DFT results

Formula	Space group	System	Theory	Remark	Ionization potential (IP) [eV]	measured
CdHgSSe	Pmn2₁	(100) slab, t_film = 10.6 Å	HISS	-	6.54	-
InGa2AlP4	P3m1	(11-20) surface, 7.8 Å film	GGA-PBEsol	-	5.59	-
anatase-type O₂Zr	-	(110) slab, t_film = 5.7 Å	DFT-LDA	-	7.03	-
Cd₂MgSe₃	P3̄m1	(101̄0) slab, t_film = 6.8 Å	HSEsol	-	5.14	-
AsAuO₄	I4̄	(100) slab, t_film = 9.0 Å	TASK	-	8.21	-
KRhTe₂	P3̄m1	(101̄0) slab, t_film = 10.6 Å	r²SCAN+D3(BJ)	-	4.18	-
CdSe	P42/mnm	(100) surface, 11.1 Å film	HISS	-	6.59	CdSe (P63mc): ionisation energy 6.62 eV (photoemission)
Hf₂O₆Ti	P4₂/mnm	(001) slab, t_film = 18.7 Å	DFT-LDA	-	5.08	-
MgS	P6₃mc	(101̄0) slab, t_film = 10.4 Å	GGA-PBEsol	-	4.37	-
Mg6S5Se	C2/m	(010) surface, 11.1 Å film	GGA-PBEsol	-	5.06	-
Ge₃Si₂Sn	C2/m	(100) slab, H-passivated thin film, t = 17.2 Å	r²SCAN	-	4.55	-
Cl₃INV	P1̄	2D sheet, 1L	HSE06+D3	-	7.37	-
CdS₂Te₃Zn₄	Cm	(010) slab, t_film = 8.3 Å	GGA-PBEsol	-	5.54	-
SSb₂Se₂	R3m	2D sheet, 3-layer-thick film	r²SCAN+D3(BJ)	doubtful	5.89	-
AsBaTl	P3m1	(112̄0) slab, t_film = 11.5 Å	r²SCAN+D4	-	3.50	-
CaCu₂P₂Sr	P3̄m1	(112̄0) slab, t_film = 4.0 Å	r²SCAN	-	3.50	-